Simulation summary

DFT (PBE) gives Hg2Sn2S2TeSe (No. 25) a density of 7.174 g/cm³, a mean distance to the nearest neighbour of 2.803 Å, a lattice constant a of 4.094 Å, a lattice constant b of 6.119 Å, a lattice constant c of 16.80 Å and a mean distance from the Hg site to its 6 nearest neighbours of 2.979 Å.
PET-OMat-S (machine-learned potential) predicts that CuInSe2 (No. 115) (+1% biaxial strain in the (001) plane) has a volume of 25.5 Å³/atom. In the lab, unstrained CuInSe2 (I-42d) shows a volume of 24.29 Å³/atom (diffraction).
PBE+U predicts that EuOs4B4 (No. 86) has a net magnetic moment of 0.72 μB/atom.
MACE-MPA-0 (machine-learned potential) predicts that CdZn3Se3Te (No. 8) (-1.2% uniaxial strain along [010]) has a volume of 26.7 Å³/atom.